Mn$_2$Al$_9$ (P2$_1$/c) / r2SCAN meta-GGA / largest atomic magnetic moment: 2.13 Bohr magnetons / net magnetization: 0.00 T / unsigned degree of spin polarisation at E$_F$: 0.00 % / magnetic energy difference ΔE = E$_{other}$ − E$_{FM}$ (lowest-energy other order): -63 meV per magnetic atom
Cs$_2$Ga$_6$Ge$_3$Te$_{14}$ (P$\bar{3}$m1), (10$\bar{1}$0) surface / r2SCAN+rVV10 / surface energy σ: 0.30 J/m^2
TlAgHgTe$_2$ (Pmc2$_1$) / r2SCAN+rVV10 / bulk modulus B$_0$: 32 GPa
In2RuO6 (P2/c) / r2SCAN meta-GGA / largest atomic magnetic moment: 0.84 Bohr magnetons / net magnetization: 0.00 T / magnetic energy difference ΔE = E$_{other}$ − E$_{FM}$ (lowest-energy other order): -63 meV per magnetic atom
U$_4$Co$_3$Ni (R3m) / r2SCAN meta-GGA / mass density: 16.48 g/cc / energy relative to competing phases: -9 meV/atom / cohesive energy per atom: 5.31 eV/atom / N(E$_F$): 0.63 per eV per atom
Co2TiIn (Fm-3m) / DFT (PBEsol) / shear modulus μ: 76 GPa / Young modulus: 200 GPa
Na$_2$Zn$_2$O$_3$ (P4$_1$2$_1$2) / r2SCAN meta-GGA / mass density: 4.14 g/cc / energy relative to competing phases: 53 meV/atom / cohesive energy per atom: 3.48 eV/atom
Mn$_2$Au$_2$O$_5$ (P2/m) / r2SCAN+U / largest atomic magnetic moment: 3.40 Bohr magnetons / net magnetization: 0.76 T / unsigned degree of spin polarisation at E$_F$: 69 % / magnetic energy difference ΔE = E$_{other}$ − E$_{FM}$ (lowest-energy other order): 12 meV per magnetic atom
HfPtCu (Pnma), (001) surface / r2SCAN meta-GGA / surface energy σ: 2.19 J/m^2
CdAlGeAs$_3$ (Pc) / r2SCAN+rVV10 / total magnetic moment per atom: 0.00 μ_B/atom
MgHf$_2$O$_5$ (Pnma), spin-unpolarized / r2SCAN meta-GGA / V/N: 12.5 Å³ per atom
MnFeIn$_2$O$_6$ (P2$_1$/c) / r2SCAN meta-GGA / mass density: 6.72 g/cc / energy relative to competing phases: 72 meV/atom / cohesive energy per atom: 4.77 eV/atom
AuInMoS$_4$ (P1) / r2SCAN+rVV10 / mass density: 5.98 g/cc / energy relative to competing phases: 65 meV/atom / cohesive energy per atom: 4.19 eV/atom
TiMnB$_4$ (Pbam) / HSE06 hybrid DFT / calculated E$_g$: 0.00 eV
Sr$_5$P$_2$O$_2$ (Cmcm) / r2SCAN meta-GGA / E$_f$: -2.01 eV/atom
CaLuAgTe$_3$ (P2$_1$/m) / r2SCAN+rVV10 / calculated smallest valence-to-conduction band separation at the same k-point: 0.97 eV
KSr5Ru3Ta2O18 (R3) / r2SCAN meta-GGA / largest atomic magnetic moment: 1.40 Bohr magnetons / net magnetization: 0.00 T / unsigned degree of spin polarisation at E$_F$: 0.00 % / magnetic energy difference ΔE = E$_{other}$ − E$_{FM}$ (lowest-energy other order): -26.5 meV per magnetic atom
Hf$_3$PtC$_2$ (P2$_1$/m) / r2SCAN meta-GGA / total magnetic moment per atom: 0.00 μ_B/atom
tetragonal iron monosulfide / a Pourbaix diagram (r2SCAN, with tabulated energies of ions and oxides) / maximum fraction of atoms other than O and H dissolved or released as gas at pH 0 between −0.2 and 0.2 V: 100 % / V(O-containing solid products)/V(parent) at maximum ΔG$_{pbx}$ over −0.2 to 0.2 V, pH 0: 0.00 / worst-case Pourbaix instability (pH = 0, E = −0.2 to 0.2 V): 0.40 eV/atom
Zr2O (Pnnm) / the learned potential PET-MAD, at its own relaxed structure and not DFT's / MLIP-relaxed volume: 15.84 Å³ per atom / E$_f$ (MLIP energies, MLIP-relaxed geometries): -2.007 eV/atom / ML-potential decomposition energy (negative if stable, all structures relaxed with the same potential): -11 meV/atom
NaCl-type thorium(IV) carbide / r2SCAN, harmonic / lowest optical phonon frequency ω$_{opt}$(Γ) in r2SCAN (< 0 if imaginary): 114 cm⁻¹ / highest Γ-point phonon frequency without LO-TO splitting (r2SCAN): 114 cm⁻¹ / lowest phonon frequency at cell-doubling wave vectors from r2SCAN (negative values denote imaginary modes): 82 cm⁻¹ / most negative vibrational frequency with the r2SCAN meta-GGA (0 if all frequencies are real): 0 cm⁻¹ / maximum phonon wavenumber at the r2SCAN level: 504 cm⁻¹ / avg. phonon freq. (DFT, r2SCAN): 202 cm⁻¹
Y$_2$PtSe$_4$ (Pbam) / r2SCAN+rVV10 / calculated E$_g$: 0.70 eV
CaSc2O4 (Pnma) / r2SCAN+rVV10 / bulk modulus B$_0$: 161 GPa
CdIn2SnSb4 (P2221) / r2SCAN+rVV10 / bulk modulus B$_0$: 45 GPa
Th$_7$Hf$_3$O$_{20}$ (P1) / HSE06 hybrid DFT / calculated E$_g$: 6.37 eV
Mg$_3$TiSe$_5$ (P2$_1$/m) / r2SCAN+rVV10 / V/N: 21.3 Å³ per atom
Ti$_3$H$_2$Se$_3$ (P$\bar{6}$2m) / r2SCAN meta-GGA / mass density: 5.91 g/cc / energy relative to competing phases: 109 meV/atom / cohesive energy per atom: 4.23 eV/atom / N(E$_F$): 0.47 per eV per atom
Mg$_2$CdBi$_2$ (P2/m) / r2SCAN+rVV10 / bulk modulus B$_0$: 43 GPa
MoGe$_3$P$_5$ (P$\bar{1}$) / r2SCAN+rVV10 / V/N: 18.0 Å³ per atom
Ni$_2$Al$_2$O$_5$ (Pmma) / r2SCAN+U / V/N: 9.4 Å³ per atom
BePtSe3 (Pm, No. 6) / r2SCAN+rVV10 / V/N: 22.5 Å³ per atom
C$_{16}$TeS$_2$ (P1), spin-unpolarized / r2SCAN+rVV10 / V/N: 12.8 Å³ per atom